rigid-ion Morse (force field) predicts that ordered Mg0.5Zn0.5Sn0.5Si0.5O3 (R3) (1/1 SL) has a K_0 of 213 GPa.
DFT-PBE gives MgZnCd2Te4 (P-4m2) (1 + 1 superlattice) a CBM effective mass of 0.10 m₀.
DFT-PBEsol predicts that ordered Mg0.5Zn0.5O (P-4m2) has an E_f of -2.09 eV/atom.
PBE+D3(BJ) predicts that an ultrathin sheet of Cr2 S2 Se1 (two monolayers in the same orientation, sulfur above sulfur) has a density of electronic states g(E) within roughly 0.2 eV on either side of the Fermi level of 0.673 states/eV per atom, a near-E_F spin polarization of 14.68 % and a largest single-site spin moment (m_max) of 2.283 μB.
PW91 gives Pt1 Y1 Zn1 (I4mm) an E_f of -0.80 eV/atom.
LDA (VWN) gives an ultrathin sheet of stannic sulfide (bilayer, 180° twist, S on top of S) a calculated minimum vertical band gap of 1.532 eV.
DFT-PBEsol gives SrH2 (Fm-3m) a K_0 of 38 GPa. Experimentally, SrH2 (P63/mmc) has a bulk modulus of 42.4 GPa (extrapolated to zero pressure from above about 7 GPa, at room temperature, by x-ray diffraction under compression, on a powder).
DFT-PBE predicts that Fe2 Ge1 Si1 Tm1 (I4mm) (1/1 SL) has a total magnetic moment per atom of 0.60 Bohr magnetons per atom.
DFT (LDA) gives C1 N1 Nb1 Ta1 (P-6m2) (2/2 SL) a calculated band-gap energy of 0.00 eV.
PBE+D3(BJ) predicts that an ultrathin sheet of cadmium dichloride (parallel-stacked bilayer, Cl on top of Cd) has a lattice parameter along the a axis of 3.847 Å, an average nearest-neighbor distance ⟨d_NN⟩ of 2.656 Å, a thickness between the outermost atoms of 8.834 Å and a center-to-center interlayer distance of 5.915 Å.
DFT-r2SCAN predicts that Bi1 F2 La1 Te2 (P3m1) (1/1 SL) has an E_f of -2.00 eV/atom.
DFT-PBEsol predicts that Hf1 K1 La1 O6 Sn1 (P4/mmm) (2/2 SL) has a CBM effective mass of 0.47 m₀.
HSE06@PBE predicts that As1 Ga1 In2 P2 (Imm2) has a calculated band-gap energy of 0.98 eV.
DFT-PBE gives Ag1 In1 Ni2 (P4/mmm) an atomic volume of 14.8 Å³ per atom.
DFT (LDA) predicts that ordered Zr0.5Ti0.5SeS (P-3m1) (2/2 SL) has a calculated band-gap energy of 0.00 eV.
GFN1-xTB (tight binding) predicts that zinc-blende aluminum monophosphide (F-43m) has a Vickers hardness (empirical model) of 5.718 GPa, a v_L (polycrystal) of 7.319 km/s, a speed of sound (shear waves, polycrystal) of 4.114 km/s and a Debye temperature from elastic wave velocities of 490.1 K. In the lab, AlP (F-43m) shows a Knoop hardness of 500 kgf/mm² (zincblende, 300 K) and a Debye temperature of 687 K (300 K).
DFT-PBE predicts that ordered InI0.5Br0.5 (C2/m) (2/2 SL) has a calculated band-gap energy of 0.91 eV.
DFT (LDA) gives Pb1 Si1 Ti2 (Pmmm) (remark: doubtful: the cell's symmetry or starting geometry may have kept it from a lower structure) an atomic volume of 16.9 Å³ per atom.
DFT-PBEsol gives Cu3 Se2 (P4mm) a density of electronic states g(E) within roughly 0.4 eV on either side of the Fermi level of 0.465 states/eV per atom.
DFT-PBE gives Li3 P1 S2 Se2 (P-42m) (2/2 SL) a CBM effective mass of 1.28 m₀.
DFT (LDA) gives a sheet of Ti2Te2P (remark: doubtful: it includes the strain energy of another functional's geometry) an E_f of -0.93 eV/atom.
RPBE+D3 gives an ultrathin sheet of tin ditelluride (bilayer, 180° twist, Te on top of Sn) a calculated band-gap energy of 0.00 eV.
PET-MAD-S 1.6+D3(BJ) (machine-learned potential) predicts that ordered InP0.5Sb0.25As0.25 (P-4m2) (1/1 SL) has a K_0 of 58 GPa.
DFT-PBEsol predicts that KLaHfTiO6 (Pm) (1 + 1 superlattice) has a mean nearest-neighbour (NN) distance of titanium for a coordination number of 6 of 1.981 Å and a mean nearest-neighbour (NN) distance of hafnium for a coordination number of 6 of 2.048 Å.